## CSi₃ [R3m], biaxially strained by -2.4% in the (0001) plane
r2SCAN meta-GGA results
D(E) averaged from about 0.2 eV below to about 0.2 eV above E_F: 0.199 states/eV per atom
avg. Fermi velocity v_F: 7.994 10⁵ m/s

## HfNb₂N₃ [P3̄m1]
r2SCAN meta-GGA results
D(E) averaged from about 0.2 eV below to about 0.2 eV above E_F: 0.415 states/eV per atom

## VBC [P6̄m2], biaxially strained by -1.2% in the (112̄0) plane
DFT (PBE) results
D(E) averaged from about 0.2 eV below to about 0.2 eV above E_F: 0.595 states/eV per atom
avg. Fermi velocity v_F: 4.650 10⁵ m/s

## FeSe [P4/nmm]
rev-vdW-DF2 results
remark: doubtful
D(E) averaged from about 0.2 eV below to about 0.2 eV above E_F: 0.752 states/eV per atom
avg. Fermi velocity v_F: 2.446 10⁵ m/s
orientationally averaged unscreened plasma frequency: 2.808 eV
free-carrier plasma energy in the ab plane: 3.398 eV
unscreened plasma frequency along c: 0.754 eV
orientation-averaged ρλ product: 17.63 10⁻¹⁶ Ω m²
experimental value: FeSe (P4/nmm): plasma energy = 1.36 eV (roughly, in the basal plane, from two Drude terms together, at 8 and 300 K, by infrared and optical reflectance, on a film), plasma energy = 1.36 eV (film, in the basal plane, 300 K, infrared conductivity)

## Sr2FeCuO6 [Fm-3m]
r2SCAN meta-GGA results
D(E) averaged from about 0.2 eV below to about 0.2 eV above E_F: 0.414 states/eV per atom
spin polarization ratio near the Fermi energy: -45.06 %
highest spin magnetic moment among all atomic sites: 2.677 μ_B

## RhCuAl4 [Cmmm], at 5 GPa
DFT (PBE) results
D(E) averaged from about 0.2 eV below to about 0.2 eV above E_F: 0.399 states/eV per atom

## CrFePd6 [I4mm]
DFT-LDA results
remark: doubtful: the run may have ended in a false, metastable or unconverged electronic or spin state
D(E) averaged from about 0.2 eV below to about 0.2 eV above E_F: 1.756 states/eV per atom
spin polarization ratio near the Fermi energy: 23.18 %
highest spin magnetic moment among all atomic sites: 2.428 μ_B

## HfMoN2 [P-6m2], -1% biaxial strain in the (0001) plane
DFT (PBE) results
D(E) averaged from about 0.2 eV below to about 0.2 eV above E_F: 0.605 states/eV per atom
energy difference ΔE with respect to the unstrained lattice: 3.503 meV atom⁻¹
average in-plane normal stress (+ tensile, − compressive): -4.799 GPa

## NiCuAl₆ [P6̄m2], pressure: 3 GPa
DFT-LDA results
D(E) averaged from about 0.2 eV below to about 0.2 eV above E_F: 0.486 states/eV per atom

## isoferroplatinum (FePt₃)
DFT-LDA results
remark: not the ground state
D(E) averaged from about 0.2 eV below to about 0.2 eV above E_F: 1.248 states/eV per atom
avg. Fermi velocity v_F: 2.825 10⁵ m/s
spin polarization ratio near the Fermi energy: -42.61 %
highest spin magnetic moment among all atomic sites: 3.059 μ_B
experimental value: ordered moment = 3.3 μB (for Fe)

## Ce₂GdO₃ [P3̄m1]
WC results
remark: doubtful
D(E) averaged from about 0.2 eV below to about 0.2 eV above E_F: 1.024 states/eV per atom
spin polarization ratio near the Fermi energy: -8.81 %

## Li₂Ga [P6₃/mmc], at the lattice parameters of Ti₂Ga
revPBE results
D(E) averaged from about 0.2 eV below to about 0.2 eV above E_F: 0.350 states/eV per atom